Calculated properties

At the r2SCAN+rVV10+SOC level, Nb2ScB4 [Immm] shows an average volume per atom of 10.7 Å3/atom.
At the DFT-HSE06 level, CdZn4S2Te3 [R3m] (+0.8% biaxial strain in the (10-10) plane) shows an average volume per atom of 26.7 Å3/atom.
At the DFT-PBEsol level, VTa2WC3 [R3m] shows an average volume per atom of 11.2 Å3/atom.
According to PET-OMat-S (machine-learned potential), GeSn2Te2Se [C2] has an average volume per atom of 30.1 Å3/atom.
At the DFT-PBEsol level, Al2InB2As5 [R3m] shows an average volume per atom of 20.0 Å3/atom.
At the DFT-HSE06 level, Co3FeCa2Si2P2 [C2] (biaxial ε∥ = -2.4%, (001) plane) shows an average volume per atom of 13.5 Å3/atom.
According to DFT-PBEsol, Na4HClBr2 [P2/m] has an average volume per atom of 22.4 Å3/atom.
According to r2SCAN+D3(BJ), Pt3TeS5 [Cm] (uniaxial strain ε = +3% along [010]) has an average volume per atom of 19.8 Å3/atom.
When unstrained Ta2O5 (Pmmm) is measured, the volume is 12.73 Å³/atom (diffraction). At the DFT-PBEsol level, Ta2O5 [Pmmn] (+1% uniaxial strain along [001]) shows an average volume per atom of 13.9 Å3/atom.
At the DFT-HSE06 level, GaZr4N3 [Pm-3m] shows an average volume per atom of 13.9 Å3/atom.
At the DFT-PBEsol level, Na6OSe2 [P-3m1] shows an average volume per atom of 20.0 Å3/atom.
According to DFT-HSE06, Zn3CdS3Se [R3m] has an average volume per atom of 22.1 Å3/atom.
When Ca2Ta2O7 (Fd-3m) is measured, the volume is 12.67 Å³/atom (diffraction). According to DFT (LDA), calcium pyrotantalate (Ca2Ta2O7) [C2/m] has an average volume per atom of 15.4 Å3/atom.
In the lab, unstrained Ti (P63/mmc) shows a volume of 17.66 Å³/atom (diffraction). At the GFN1-xTB (tight binding) level, Ti [P6/mmm] (-1.5% uniaxial strain along [0001]) shows an average volume per atom of 18.1 Å3/atom.
Experiment gives unstrained BaB2HfO6 (R3c) a volume of 13.00 Å³/atom (295 K, diffraction). At the DFT-r2SCAN level, BaB2HfO6 [R-3] (uniaxial strain ε = -1% along [11-20]) shows an average volume per atom of 13.0 Å3/atom.
At the optPBE-vdW level, ZnNiMg2 [Fm-3m] shows an average volume per atom of 15.8 Å3/atom.